First-principles data

PET-OMat-S (machine-learned potential) predicts that the Rh-Ag compound RhAg4 in I4/m, tetragonal (uniaxial [001] strain of -2.4%) has a strain energy per atom of 1.612 meV atom⁻¹ and a σ (uniaxial, tension positive) of -1.176 GPa. rev-vdW-DF2 gives the Ir-Pt compound IrPt in I41/amd, tetragonal a V/N of 15 Å^3/atom. DFT-r2SCAN predicts that Mg3In2 in P-3m1 has a mass density of 3.995 g/cm^3, an average nearest-neighbor distance of 2.969 Å, a lattice parameter along the a axis of 4.833 Å, a c-axis lattice parameter of 6.217 Å and a mean In-site bond distance (CN = 11) of 3.176 Å. When GaN (P63mc) is measured, the longitudinal speed of sound is 7.8 km/s (from the single-crystal elastic constants) and the transverse speed of sound is 4.444 km/s (single crystal, average of measured single-crystal elastic constants). When GaN (wurtzite, P63mc) is measured, the Poisson's ratio is 0.23 and the Debye temperature is 600 K. DFT-PBEsol predicts that the gallium nitride GaN in Cmc21, orthorhombic has an elastic stiffness constant C44 of 91.78 GPa, a Poisson's ratio (Voigt–Reuss–Hill average) of 0.260, a longitudinal sound velocity v_l (polycrystalline) of 7.370 km/s, a shear sound speed (polycrystalline) of 4.200 km/s and a θ_D^el of 618.2 K.